Task: estimate the r2SCAN meta-GGA result for Al₂Hf₃ (P4/mbm, #127).
Answer: ΔE_f -0.37 eV atom⁻¹

Task: estimate the r2SCAN meta-GGA result for Pb3(SeO3)2I2 (C2/c).
Answer: magnetic moment 0.00 μB/atom

Task: estimate the r2SCAN meta-GGA result for S₂Sc₂Se (C2/m, #12).
Answer: bulk modulus B_0 59 GPa

Task: estimate the r2SCAN meta-GGA result for LiTi16C8As7 (P-6m2) (remark: the magnetic order is undecided).
Answer: magnetic moment 0.04 μB/atom

Q: What does r2SCAN+rVV10 give for GeInTe (R3̄m, #166) (orbitals: Ge In Te)?
A: The calculated monolayer E_g,dir − E_g is 0.04 eV, the depth of the highest occupied state below the vacuum level in an isolated layer is 5.355 eV, the vacuum level offset ΔE_vac between the two sides of an isolated layer is 0.00 eV, the calculated ΔE_g (free-standing 1L − bulk) is 0.43 eV and the 2D magnetization M_2D of a freestanding layer is 0 μB per nm².

Q: What does HSE06 hybrid DFT give for BiSb24As7S48 (Cm)?
A: The calculated bandgap energy is 1.83 eV.

Q: What does r2SCAN meta-GGA give for GeNi₉Sr₂ (Cmmm, #65) (remark: the magnetic order is undecided)?
A: The magnetic moment is 0.24 μB/atom.

Q: What does r2SCAN+rVV10 give for EuBr3 (Cmcm) (remark: the magnetic order is undecided)?
A: The maximum local magnetic moment is 6.36 Bohr magnetons, the magnetisation μ_0M is 0.60 T, the absolute value of the spin polarization at E_F is 86 % and the magnetic energy difference ΔE = E_other − E_FM (lowest-energy other order) is 2 meV per magnetic atom.

Task: estimate the r2SCAN, intrinsic part, bands filled at 300 K result for HfN₄Zr₂ (Cmcm, #63).
Answer: spin Hall conductivity σ_SH from the r2SCAN meta-GGA 3 ħ/e S/cm and r2SCAN spin Hall conductivity with spin polarization parallel to the spin current 0 ħ/e S/cm

Task: estimate the r2SCAN meta-GGA result for BaMgO₂ (P3₁21, #152) (remark: no self-trapped carrier was found).
Answer: self-trapping energy E_ST for electrons 0.00 eV and self-trapping energy of a metal- or metalloid-centered electron polaron 0.00 eV

Task: estimate the r2SCAN meta-GGA result for Al7W12MoO48 (P1).
Answer: atomic volume 15.7 A^3/atom

Task: estimate the r2SCAN meta-GGA result for the (110) surface of CsCl-type MgRh (Pm-3m).
Answer: E_vac − E_F 4.33 eV

Task: estimate the the study of doping limits (r2SCAN, against HSE06's band edges) result for Cu₂HgS₂SiTe₂ (C2, #5).
Answer: E_C − E_F at the n-type doping limit 0.65 eV, p-type Fermi-level pinning energy above the valence-band maximum -0.27 eV and larger of the n-type and p-type doping limits 0.65 eV

Task: estimate the r2SCAN+D4 result for the AsSbSe₃(101) surface (Pnma, #62).
Answer: γ_surf 0.26 J m-2

Task: estimate the r2SCANh result for Y3AcBi8Ta4O28 (P2/m).
Answer: magnetic moment 0.00 μB/atom

Q: What does HSE06 hybrid DFT give for germanium(II) telluride (Pnma, #62)?
A: The calculated min. direct gap is 0.82 eV and the calculated SOC-corrected band gap is 0.58 eV.
In the lab, GeTe (amorphous) shows an optical gap of 0.5 eV (300 K, photon energy where absorption coefficient is 100 cm-1, optical absorption).

Task: estimate the r2SCAN+rVV10 result for I₂Lu₂S (P3̄m1, #164).
Answer: rigidity modulus 16 GPa and Young's modulus of elasticity 41 GPa

Q: What does r2SCAN+rVV10 give for N₃ScZr₂ (Immm, #71)?
A: The ΔE_f is -2.13 eV atom⁻¹.

Q: What does r2SCAN meta-GGA give for BrC₆V₈ (Immm, #71) (spin-paired calculation)?
A: The density is 5.86 g/cm3, the cohesive energy per atom is 5.90 eV atom⁻¹ and the DOS at the Fermi level is 0.62 per eV per atom.

Task: estimate the HSE06 hybrid DFT result for PbSb2O6-type calcium metaantimonate.
Answer: atomic volume 13.4 A^3/atom
Measurements on CaSb2O6 (P-31m) find a volume of 13.27 Å³/atom (294 K, diffraction).

Task: estimate the r2SCAN meta-GGA result for AsLiO₄Rb₂ (Cmc2₁, #36).
Answer: position of the hole polaron level relative to the valence band edge 2.26 eV and self-trapped hole (STH) binding energy 0.78 eV

Q: What does r2SCAN meta-GGA give for Ga₂SmZn₂ (I4/mmm, #139)?
A: The density is 7.62 g/cm3, the energy relative to competing phases is -42 meV/atom and the DOS at the Fermi level is 0.23 per eV per atom.

Q: What does PET-MAD give for the (100) surface of rock-salt ScN (Fm-3m)?
A: The MLIP molecular adsorption energy of H₂O (MLIP-relaxed structures) is -0.76 eV.

Task: estimate the r2SCAN meta-GGA result for SbTiZr (I4/mmm, #139).
Answer: atomic volume 20.7 A^3/atom

Q: What does band alignment in G0W0 (on r2SCAN's bands) give for the AsSSe₂(011) surface (P1, #1)?
A: The IP (G0W0) is 5.89 eV and the G0W0 electron affinity of the most stable surface is 4.86 eV.

Task: estimate the r2SCAN meta-GGA result for GeSSe (I2₁2₁2₁, #24).
Answer: density 3.87 g/cm3, energy relative to competing phases 10 meV/atom and cohesive energy per atom 3.46 eV atom⁻¹
Measurements on GeSSe (α) find a density of 4 g/cm³.

Task: estimate the HSE06 hybrid DFT result for Ag₁₆B₈In₇LuS₃₂ (I4̄, #82).
Answer: magnetic moment 0.00 μB/atom

Q: What does r2SCAN+rVV10 give for Pr₂S₂Se (P3̄m1, #164)?
A: The ΔE_f is -2.31 eV atom⁻¹.

Q: What does r2SCAN meta-GGA give for the Fe₇Pt₆(0001) surface (R3̄m, #166) (remark: on the Pt side of (0001), with the saddle 0.54 eV below the gas)?
A: The r2SCAN activation energy for H₂S dissociation from the gas phase is 0.00 eV.

Q: What does the study of doping limits (r2SCAN, against HSE06's band edges) give for InO₆Y₃ (R3̄, #148)?
A: The E_C − E_F at the n-type doping limit is 0.86 eV, the p-type Fermi-level pinning energy above the valence-band maximum is 0.68 eV and the lower of the n-type and p-type doping limits is 0.68 eV.

Q: What does r2SCAN meta-GGA give for potassium cuprate(III) (Cmcm, #63)?
A: The density is 3.24 g/cm3, the energy relative to competing phases is -81 meV/atom and the cohesive energy per atom is 3.77 eV atom⁻¹.

Task: estimate the r2SCAN meta-GGA result for HfNTi (Imma, #74).
Answer: magnetic moment 0.00 μB/atom